First-principles data

Q: What does PBE give for V₂Co₃Cu₃ (#12) (-1.5% axial strain in the [001] direction)?
A: The density of states within about 0.2 eV of the Fermi level is 0.665 states/eV per atom, the energy relative to the unstrained cell is 1.094 meV/atom and the uniaxial stress, positive in tension is -2.031 GPa.

Q: What does PBE give for SnGeCS (R3m) (at 16 GPa)?
A: The density of states within about 0.2 eV of the Fermi level is 0.173 states/eV per atom.

Task: estimate the rSCAN result for layered alpha-lithium aluminium oxide ((0001) plane strained biaxially by +1.2%).
Answer: volume 8.1 Å³ per atom
As measured, unstrained LiAlO2 (P41212) has a volume of 10.52 Å³/atom (diffraction).

Task: estimate the SevenNet-0 (machine-learned potential) result for ordered Ta₀.₅Nb₀.₅O₂ (#47) (+2.4% axial strain in the [010] direction).
Answer: volume 12.3 Å³ per atom

Task: estimate the PW91 result for Ba2PbTiO6 (Fm-3m).
Answer: formation energy -2.49 eV per atom

Q: What does LDA give for FePt₂Co (#123)?
A: The density of states within about 0.2 eV of the Fermi level is 0.834 states/eV per atom, the mean Fermi velocity is 3.704 10⁵ m/s, the spin polarisation near the Fermi level is -41.13 % and the largest spin moment on one atom is 2.977 μB.

Q: What does PBE+D3 give for wurtzite InN (P63mc) (+0.5% biaxial strain in the (0001) plane)?
A: The volume is 16.1 Å³ per atom.
Experimentally, unstrained InN (P63mc) has a volume of 15.39 Å³/atom (diffraction).

Q: What does SevenNet-l3i5 (machine-learned potential) give for Mg₂InPO₂ (#139)?
A: The formation energy is -1.53 eV per atom.